At the DFT-HSE06 level, AuTlSe (Cmcm) shows a calculated bandgap energy of 1.1 eV.
At the DFT-PBEsol level, IrCo5 (P4/mmm) ((001) biaxial strain, ε = -1.5%) shows a calculated bandgap energy of 0.0 eV.
According to rev-vdW-DF2, InBiS (C2/m) has a calculated bandgap energy of 0.3 eV.
According to B3PW91, AuCuCs4As2 (C2/m) has a calculated bandgap energy of 2.0 eV.
At the DFT (LDA) level, TaLi2O3 (C2/m) (ordered, space group Imm2) shows a calculated bandgap energy of 0.0 eV.
According to evGW0@r2SCAN, Li4Rb3KTe4 (Pmm2) has a calculated bandgap energy of 3.9 eV.
According to DFT (LDA), Mn2Se3 (P21/m) has a calculated bandgap energy of 0.0 eV.
At the r2SCAN+D3(BJ) level, Ga5P2As2Sb (C2) shows a calculated bandgap energy of 1.3 eV.
At the mBEEF level, W5NbTa4 (P4/mmm) shows a calculated bandgap energy of 0.0 eV.
According to rev-vdW-DF2, VNbI6 (P-31m) (uniaxially strained by -0.75% along [11-20]) has a calculated bandgap energy of 0.0 eV.
At the HSE06+D3(BJ) level, TaNb2MoS8 (Pmm2) (-0.5% uniaxial strain along [100]) shows a calculated bandgap energy of 0.0 eV.
According to PBEsol+U, Cu2SrBaO8 (P1) has a calculated bandgap energy of 0.7 eV.
At the DFT-HSE06 level, FeScSrBaO6 (F-43m) (constrained to the BaSrLaFeO6 lattice) shows a calculated bandgap energy of 0.9 eV.
According to DFT-HSE06, KFr2I3 (P-3m1) (P-3m1 configuration, 17% heteroatomic pairs) has a calculated bandgap energy of 4.4 eV.
According to DFT-r2SCAN, CuAg2AsSe4 (C2) has a calculated bandgap energy of 0.0 eV.
At the mBEEF level, Ga2Ru (Fddd) (constrained to the FeGa2 lattice) shows a calculated bandgap energy of 0.3 eV. When unstrained Ga2Ru (Fddd) is measured, the band gap is 0.36 eV (polycrystal, 95% dense, Arrhenius fit of resistivity above 500 K).
At the DFT-HSE06 level, MoWO6 (P4/mmm) shows a calculated bandgap energy of 0.8 eV.
At the HSE12s level, Sc3Ti3P2As3Sb (Cm) (on the lattice of Y3Sc3P2As3Sb) shows a calculated bandgap energy of 0.0 eV.
At the DFT-HSE06 level, Ca3SeO6 (R-3) shows a calculated bandgap energy of 5.1 eV.
According to PBE0, C8H10O4 (P21) has a calculated bandgap energy of 7.5 eV.
At the DFT-PBEsol level, Ga2Zr3 (P4/mbm) shows a calculated bandgap energy of 0.0 eV.
According to r2SCAN+rVV10, MnIr2Al4 (R-3m) has a calculated bandgap energy of 0.0 eV.
At the DFT-r2SCAN level, Sn4Ca2Sr (Immm) shows a calculated bandgap energy of 0.0 eV.
At the v2-sregTM level, FeTlSe2 (C2/m) (-3% strain along [010], no Poisson relaxation) (remark: not the ground state; doubtful) shows a calculated bandgap energy of 0.0 eV. Experiment gives unstrained FeTlSe2 (C2/m) a band gap of 0.68 eV (electrical conductivity vs temperature).